Computed values

r2SCAN+rVV10 predicts that O substituting for Br in a sheet of ScBr3 (1 in 24) (remark: doubtful: it includes the strain energy of another functional's geometry) has an energy of substitution of 0.74 eV.

PBEsol gives the (11-20) surface plane of trigonal Ag₃Cu₂Al₃ (space group P3m1) (7.1 Å film) an E_surf of 1.10 J m⁻².

r²SCAN predicts that orthorhombic CrRu₂Pt₃ (space group Amm2) has a formation energy per atom of 0.00 eV/atom.

r2SCAN+rVV10 gives the (11-20) surface plane of trigonal La₃Bi₂Te (space group P-3m1) (4.6 Å film) an E_vac − EF of 3.00 eV.

HSE06+D3(BJ) gives selenium replacing tellurium (site 1 of 6) in monoclinic ScBi₂SbTe₆ (space group Pm) (1 in 24) an energy of substitution of -0.46 eV.

HSE06 predicts that the (010) surface plane of MnP-type IrSi (space group Pnma) (9.7 Å film) has an E_vac − EF of 4.91 eV. Measurements on IrSi (Pnma) find a work function of 5.08 eV (photoemission in UHV).

LDA predicts that orthorhombic Na₂CdBr₃Cl (space group Amm2) has a volume of 26.0 Å³ per atom.

BLYP predicts that rubidium replacing barium in orthorhombic BaCa₂Au₂ (space group Cmc2₁) (1 in 6) has a near-Fermi-level density of states (DOS, window half-width ≈ 0.4 eV) of 0.657 states/eV per atom.

HSE06 predicts that orthorhombic MgSiN₂ has a lattice parameter a of 5.267 Å, a cell parameter along the b axis of 6.448 Å and a unit cell dimension c of 4.980 Å. As measured, it has a = 5.282, b = 6.459, c = 4.986 Å (293 K, powder XRD, on the paper's own axes).

r²SCAN predicts that monoclinic HPbSeBr (space group C2/m) has a calculated maximum bandgap in the neighbourhood of the Fermi energy of 2.017 eV and a calculated E_gap (HOMO-LUMO) of 2.017 eV.

r²SCAN gives a neutral scandium-on-zirconium antisite defect in monoclinic ScZr₂Au₆ (space group C2/m) (27-atom cell, from the pure elements) a formation energy of -0.54 eV.

HSEsol predicts that the (100) surface plane of tetragonal Ba₄LaO₅ (space group I4) (17.1 Å film) has an E_vac − EF of 2.40 eV.

HLE17 predicts that the (010) surface plane of monoclinic CaAs₂ (space group P2₁/m) (7.5 Å film) has an E_vac − EF of 4.79 eV.

PET-OMat-S (machine-learned potential) gives trigonal La₆TiNbBi₁₀ (space group P-31m) a polycrystalline shear modulus in the Voigt-Reuss-Hill approximation of 25.60 GPa, a Young's modulus (Voigt–Reuss–Hill average) of 66.21 GPa, a highest Gamma-point phonon wavenumber of the calculated cell of 178.0 cm-1, a mixing energy relative to La₃TiBi₅ and La₃NbBi₅ in the P63/mcm structure of -0.843 meV per atom, a ν (Hill average) of 0.293 and an isotropic aggregate VP of 3.058 km/s.

PBEsol predicts that orthorhombic Sr₂CeO₄ (space group Pbam) has a lattice parameter a of 6.065 Å, a cell parameter along the b axis of 10.26 Å and a unit cell dimension c of 3.594 Å.

r²SCAN gives bismuth replacing cadmium in monoclinic Cu₂CdSiS₂Se₂ (space group C2) (1 in 4) an energy of substitution of 2.35 eV.